First-principles data

TaNbRu [Fmmm] / DFT (r2SCAN) / mean atomic volume 17.2 Å³/atom
YCdGa [P6₃mc, #186], pressure: 4 GPa / hybrid DFT (HSE06) / mean atomic volume 21.4 Å³/atom
MgZnSi [F-43m, #216] / AM05 / mean atomic volume 17.5 Å³/atom
PdPtZn10 [C2/m] / HISS / mean atomic volume 14.2 Å³/atom
Ca₂AuSi [Fm-3m, #225] / PET-OMAD-S (machine-learned potential) / mean atomic volume 22.4 Å³/atom
Y₂TeS [R-3m, #166] / r2SCAN+rVV10+SOC / mean atomic volume 24.8 Å³/atom
layered LiMoO₂ [R-3m, #166], pressure: 4 GPa / DFT (r2SCAN) / mean atomic volume 8.7 Å³/atom
Li3BaSr2P3 [R32] / DFT (r2SCAN) / mean atomic volume 23.5 Å³/atom
Pd₃MgIn₂ [P-3m1, #164] / hybrid DFT (HSE06) / mean atomic volume 17.0 Å³/atom
MgZnTe2 [R3m], +0.75% biaxial strain in the (0001) plane / DFT (r2SCAN) / mean atomic volume 31.4 Å³/atom
PtNi₄ [I4/m, #87], -3% uniaxial strain parallel to [110] / SevenNet-0 (machine-learned potential) / mean atomic volume 11.8 Å³/atom
Ba₂HfZrP₄ [P2/m, #10] / DFT (PBEsol) / mean atomic volume 23.7 Å³/atom
Ca₂Ga₂Al₂Se₇S [Pm, #6] / PET-OMat-S (machine-learned potential) / mean atomic volume 26.6 Å³/atom
Sr3CaF8 [Pm-3m] / DFT (PBEsol) / mean atomic volume 15.2 Å³/atom
LaPdSn₂Si [I4mm, #107] / TM / mean atomic volume 22.3 Å³/atom
Hf₂CSe [R3m, #160] / optB88-vdW / mean atomic volume 15.9 Å³/atom
SrAu2Ge2 [I4/mmm] / DFT (r2SCAN) / mean atomic volume 22.2 Å³/atom [lab value: volume = 21.05 Å³/atom (diffraction)]
ScGeS [P4/nmm] / AM05+U / mean atomic volume 17.7 Å³/atom
WPt3S8 [P-3m1] / rev-vdW-DF2 / mean atomic volume 18.9 Å³/atom
Er2Ni2Sn [Immm] / SevenNet-l3i5 (machine-learned potential) (remark: not the ground state) / mean atomic volume 19.5 Å³/atom
SbS [P-3m1, #164] / PET-OMat-S+D3(BJ) (machine-learned potential) / mean atomic volume 25.0 Å³/atom
Ti₆InSn [P-6m2, #187] / HISS / mean atomic volume 17.6 Å³/atom
Pd6CuAu2Zn3 [Cmmm] / MACE-MPA-0 (machine-learned potential) / mean atomic volume 15.2 Å³/atom
PdPbF₆ [R-3, #148], (0001) biaxial strain, ε = -1% / optB88-vdW / mean atomic volume 15.3 Å³/atom
Zr₃N₂ [R-3m, #166] / SCAN+rVV10 / mean atomic volume 14.5 Å³/atom
2H-TaSe₂ [P6₃/mmc, #194], -1.6% uniaxial strain parallel to [1-100] / r2SCAN+D3(BJ) / mean atomic volume 22.1 Å³/atom [lab value: unstrained TaSe2 (P63/mmc): volume = 21.58 Å³/atom (diffraction)]
Sb₃AsO₂S₄ [Cm, #8] / rVV10 / mean atomic volume 22.1 Å³/atom
Sn₂SeS₃ [R-3m, #166], (0001) biaxial strain, ε = +2.4% / SCAN+rVV10 / mean atomic volume 25.0 Å³/atom
chalcopyrite CdSnAs₂ [I-42d, #122] / hybrid DFT (HSE06) / mean atomic volume 28.3 Å³/atom
Rb2Zn2OSe2 [C2/m], -2% uniaxial strain along [100] / PET-OMat-S+D3(BJ) (machine-learned potential) / mean atomic volume 23.5 Å³/atom
CaGeN [P4/nmm] / MACE-MPA-0 (machine-learned potential) / mean atomic volume 16.0 Å³/atom
SrAuAs [P6₃/mmc, #194] / PET-OMAD-S (machine-learned potential) / mean atomic volume 24.1 Å³/atom